Within PBE+D3(BJ), trigonal In$_{4}$SeS$_{3}$ (space group P3m1) is found to have a second-order elastic constant C$_{13}$ of 13.18 GPa, a second-order elastic constant C$_{33}$ of 37.82 GPa, a second-order elastic constant C$_{44}$ of 9.56 GPa and a Poisson's ratio ν$_{H}$ in the Hill approximation of 0.272. Within revPBE, hexagonal close-packed Al is found to have a second-order elastic constant C$_{13}$ of 49.85 GPa, a second-order elastic constant C$_{33}$ of 116.2 GPa, a second-order elastic constant C$_{44}$ of 13.76 GPa, a Poisson's ratio ν$_{H}$ in the Hill approximation of 0.359, a longitudinal wave speed c$_{L}$ in a polycrystal of 6.348 km/s and a S-wave velocity of the polycrystalline material of 2.975 km/s. In the lab, Al (Fm-3m) shows a Poisson's ratio of 0.33 (cast), a longitudinal speed of sound of 6.26 km/s (293 K, isotropic solid) and a transverse speed of sound of 3.111 km/s (298 K, quasi-isotropic). trigonal AlYIn$_{2}$N$_{4}$ (space group P3m1) was studied in PBE, where its second-order elastic constant C$_{13}$ equals 88.99 GPa, its second-order elastic constant C$_{33}$ equals 212.4 GPa and its second-order elastic constant C$_{44}$ equals 31.56 GPa. Within PBEsol, hexagonal In<sub>2</sub>GaAlS<sub>6</sub> (space group P-6m2) is found to have a second-order elastic constant C$_{13}$ of 48.31 GPa, a second-order elastic constant C$_{33}$ of 152.4 GPa, a second-order elastic constant C$_{44}$ of 40.07 GPa, a Poisson's ratio ν$_{H}$ in the Hill approximation of 0.338, a longitudinal wave speed c$_{L}$ in a polycrystal of 5.428 km/s and a S-wave velocity of the polycrystalline material of 2.686 km/s. Within r2SCAN, tetragonal ZrHfCN (space group P4/mmm) is found to have a second-order elastic constant C$_{13}$ of 111.5 GPa, a second-order elastic constant C$_{33}$ of 556.8 GPa, a second-order elastic constant C$_{44}$ of 184.8 GPa, a Poisson's ratio ν$_{H}$ in the Hill approximation of 0.196, a longitudinal wave speed c$_{L}$ in a polycrystal of 7.246 km/s and a S-wave velocity of the polycrystalline material of 4.455 km/s. Within r2SCAN, wurtzite CdSe (space group P63mc) is found to have a second-order elastic constant C$_{13}$ of 37.43 GPa, a second-order elastic constant C$_{33}$ of 83.18 GPa, a second-order elastic constant C$_{44}$ of 13.03 GPa, a Poisson's ratio ν$_{H}$ in the Hill approximation of 0.368, a longitudinal wave speed c$_{L}$ in a polycrystal of 3.614 km/s and a S-wave velocity of the polycrystalline material of 1.653 km/s. Measurements on it find a C13 of 39.3 GPa (at room temperature, on a single crystal), a C33 of 83.6 GPa (hexagonal, single crystal, constant electric field), a C44 of 13.2 GPa, a Poisson's ratio of 0.38 (polycrystal, 295 K, from pulse-echo speeds of sound), a longitudinal speed of sound of 3.57 km/s (single crystal, low temperature, resonant Brillouin scattering) and a transverse speed of sound of 1.54 km/s (single crystal, 300 K, piezoelectrically active shear mode). Within PBE, tetragonal TiHfN$_{2}$ (space group P4/mmm) (same cell size and shape as HfZrN$_{2}$) is found to have a second-order elastic constant C$_{13}$ of 78.28 GPa, a second-order elastic constant C$_{33}$ of 332.0 GPa, a second-order elastic constant C$_{44}$ of 125.2 GPa, a Poisson's ratio ν$_{H}$ in the Hill approximation of 0.193, a longitudinal wave speed c$_{L}$ in a polycrystal of 6.141 km/s and a S-wave velocity of the polycrystalline material of 3.788 km/s. Within PBEsol, tetragonal ZrHfGe$_{2}$O$_{8}$ (space group I$\bar{4}$m2) is found to have a second-order elastic constant C$_{13}$ of 142.7 GPa, a second-order elastic constant C$_{33}$ of 449.3 GPa, a second-order elastic constant C$_{44}$ of 88.97 GPa, a Poisson's ratio ν$_{H}$ in the Hill approximation of 0.317, a longitudinal wave speed c$_{L}$ in a polycrystal of 7.127 km/s and a S-wave velocity of the polycrystalline material of 3.692 km/s. epsilon-TiH$_{2}$ was studied in r2SCAN, where its second-order elastic constant C$_{13}$ equals 128.6 GPa, its second-order elastic constant C$_{33}$ equals 167.5 GPa, its second-order elastic constant C$_{44}$ equals 15.74 GPa, its Poisson's ratio ν$_{H}$ in the Hill approximation equals 0.441, its longitudinal wave speed c$_{L}$ in a polycrystal equals 6.701 km/s and its S-wave velocity of the polycrystalline material equals 2.179 km/s. trigonal PbGe$_{2}$C$_{3}$ (space group P3m1) was studied in PBE, where its second-order elastic constant C$_{13}$ equals 41.37 GPa, its second-order elastic constant C$_{33}$ equals 314.2 GPa, its second-order elastic constant C$_{44}$ equals 87.90 GPa, its Poisson's ratio ν$_{H}$ in the Hill approximation equals 0.186, its longitudinal wave speed c$_{L}$ in a polycrystal equals 5.951 km/s and its S-wave velocity of the polycrystalline material equals 3.694 km/s. rhombohedral BiLiO$_{3}$ (space group R$\bar{3}$) was studied in PBEsol, where its second-order elastic constant C$_{13}$ equals 17.44 GPa, its second-order elastic constant C$_{33}$ equals 80.64 GPa, its second-order elastic constant C$_{44}$ equals 6.37 GPa and its Poisson's ratio ν$_{H}$ in the Hill approximation equals 0.364. trigonal Mo$_{2}$Nb (space group P$\bar{3}$m1) was studied in PBEsol, where its second-order elastic constant C$_{13}$ equals 194.2 GPa, its second-order elastic constant C$_{33}$ equals 346.6 GPa, its second-order elastic constant C$_{44}$ equals 124.4 GPa, its Poisson's ratio ν$_{H}$ in the Hill approximation equals 0.318, its longitudinal wave speed c$_{L}$ in a polycrystal equals 6.238 km/s and its S-wave velocity of the polycrystalline material equals 3.223 km/s. Within BLYP, hexagonal VIn$_{2}$CS (space group P$\bar{6}$m2) is found to have a second-order elastic constant C$_{13}$ of 26.76 GPa, a second-order elastic constant C$_{33}$ of 108.1 GPa, a second-order elastic constant C$_{44}$ of 11.70 GPa, a highest spin moment of any atom of 1.158 Bohr magnetons, a Poisson's ratio ν$_{H}$ in the Hill approximation of 0.343 and a longitudinal wave speed c$_{L}$ in a polycrystal of 4.084 km/s. Within PBEsol, SnSiC2 (space group P3m1) is found to have a second-order elastic constant C$_{13}$ of 63.96 GPa, a second-order elastic constant C$_{33}$ of 415.1 GPa and a second-order elastic constant C$_{44}$ of 94.80 GPa. Within r2SCAN, Li6BiAs (space group P4/mmm) is found to have a second-order elastic constant C$_{13}$ of 26.07 GPa, a second-order elastic constant C$_{33}$ of 51.59 GPa, a second-order elastic constant C$_{44}$ of 49.16 GPa, a Poisson's ratio ν$_{H}$ in the Hill approximation of 0.176, a longitudinal wave speed c$_{L}$ in a polycrystal of 4.229 km/s and a S-wave velocity of the polycrystalline material of 2.652 km/s. Within LDA, trigonal HfPI (space group P3m1) is found to have a second-order elastic constant C$_{13}$ of 8.67 GPa, a second-order elastic constant C$_{33}$ of 50.05 GPa, a second-order elastic constant C$_{44}$ of 15.06 GPa and a Poisson's ratio ν$_{H}$ in the Hill approximation of 0.206.